Calculated properties

* MoLi2NaO4 (I-42m, No. 121), in the NaLi2CrO4 lattice: DFT (r2SCAN) net magnetic moment μ 0.12 μB/atom
* Pt6MoNb (P4/mmm, No. 123), biaxially strained by -1.5% in the (001) plane: MN15-L net magnetic moment μ 0.40 μB/atom
* Co7Fe (P4/mmm, No. 123): DFT-PBEsol net magnetic moment μ 1.70 μB/atom
* NiPt2Mg (P4/mmm, No. 123), ferromagnetic order: PBEsol+SOC net magnetic moment μ 0.14 μB/atom
* MnGe (Pm-3m, No. 221): DFT-PBEsol net magnetic moment μ 0.43 μB/atom; vs experiment: MnGe (cubic B20 (FeSi type), P213): saturation moment per atom = 1 μB (ceramic, high-field magnetisation)
* W2V2S5Te3 (P3m1), on the lattice of W2Mo2S5Te3: HLE17 net magnetic moment μ 0.24 μB/atom
* Fe5CoRh2 (I4/mmm): DFT (r2SCAN) net magnetic moment μ 2.33 μB/atom
* Co4Cr3Si (I4/mmm, No. 139): DFT-PBEsol net magnetic moment μ 1.23 μB/atom
* Cu3Ti2 (P4/nmm, No. 129), biaxially strained by +1.2% in the (001) plane: r2SCAN+D3(BJ) net magnetic moment μ 0.07 μB/atom
* TiCrIrZn (F-43m), spins parallel: DFT-PBEsol net magnetic moment μ 0.72 μB/atom
* MnCsO2 (Fd-3m, No. 227): HLE17 net magnetic moment μ 1.00 μB/atom
* Fe4MnTi (F-43m, No. 216), under +3.38% shear between [001] and [110]: DFT (r2SCAN) (remark: doubtful) net magnetic moment μ 1.90 μB/atom
* Fe2S3N (Pm, No. 6): HSE12s net magnetic moment μ 0.17 μB/atom
* CuNi2Co7 (P3m1, No. 156), uniaxial [0001] strain of -3.6%: DFT (r2SCAN) net magnetic moment μ 1.38 μB/atom
* YTiTa2O8 (I-4): MGGAC net magnetic moment μ 0.08 μB/atom
* CoPt7Si2 (I4/mmm): DFT (LDA) net magnetic moment μ 0.27 μB/atom